First-principles data

With HSE06@PBE, we obtain for S3 Se1 Sn1 Zr1 (P3m1, No. 156) (ε_[11̄00] = -0.75%, uniaxial) a computed lowest direct bandgap of 2.186 eV.
Calculations on Pt3 Sb1 Sn1 Zn3 (Pmm2, No. 25) (+1.5% isotropic strain within the (100) plane) with DFT (LDA) yield a computed band-gap energy of 0.0 eV.
With PBE0@PBE, we obtain for willemite-II silicon nitride (pressure: 12 GPa) a computed lowest direct bandgap of 6.566 eV. In experiments on Si3N4 (cubic spinel, Fd-3m) at ambient pressure, the band gap is 4.8 eV (powder, soft X-ray absorption and emission spectroscopy).
Calculations on Bi1 Fe2 O6 Ti1 (R3, No. 146) with DFT-r2SCAN yield an average DOS within approximately ±0.2 eV of the Fermi level of 0.701 states/eV per atom and a largest single-site spin moment (m_max) of 3.789 Bohr magnetons.
With GLLB-SC, we obtain for Na3BiO4 (Cmmm) (-2.4% biaxial strain in the (001) plane, other dimensions held) a computed band-gap energy of 2.9 eV. In experiments on unstrained Na3BiO4 (monoclinic, P2/c), the band gap is 2.61 eV (powder).
Calculations on Ni1 P2 W1 (P3̄m1, No. 164) with PET-OMat-S (machine-learned potential) yield an enthalpy of formation of -0.4 eV per atom.
With DFT-PBEsol, we obtain for C1 In2 S1 (P3m1, No. 156) (+2% isotropic strain within the (0001) plane) an out-of-plane strain ε⊥ for the (0001) orientation of -0.959 %.
With r2SCAN+D3(BJ), we obtain for ordered W₀.₂₅Mo₀.₇₅Se₂ (P6̄m2, No. 187) (sheared by +4.5% between the [0001] and [112̄0] axes) a strain energy Es of 2.037 meV per atom and a τ of 0.661 GPa.
With PET-MAD-S 1.6 (machine-learned potential), we obtain for Al1 Li2 Tl1 (Fm3̄m, No. 225) an enthalpy of formation of -0.1 eV per atom.
Calculations on ordered Nb₀.₅Ta₀.₅O₂ (Cmmm, No. 65) with r2SCAN+D3(BJ) (remark: doubtful: it includes the strain energy of another functional's geometry) yield an enthalpy of formation of -2.8 eV per atom.
Calculations on a two-dimensional (2D) nanosheet of hafnium oxide with optB88-vdW yield a computed lowest direct bandgap of 5.322 eV.
Calculations on Ba2 O6 Ru1 Ti1 (P4/mmm, No. 123) with DFT-r2SCAN (remark: doubtful: it includes the strain energy of another functional's geometry) yield an E − E(Fm3̄m) of 10.95 meV per atom.